Simulation summary

PET-MAD-S 1.6 (machine-learned potential) predicts that lanthanum oxide (La2O3) in P-3m1 (under biaxial strain of -1.2% in the (10-10) plane) has a volume of 16.1 Å³/atom. Measurements on unstrained La2O3 (Ia-3) find a volume of 18.62 Å³/atom (diffraction).
SevenNet-l3i5 (machine-learned potential) gives LuYSi2O7 in C2/c a volume of 13.1 Å³/atom.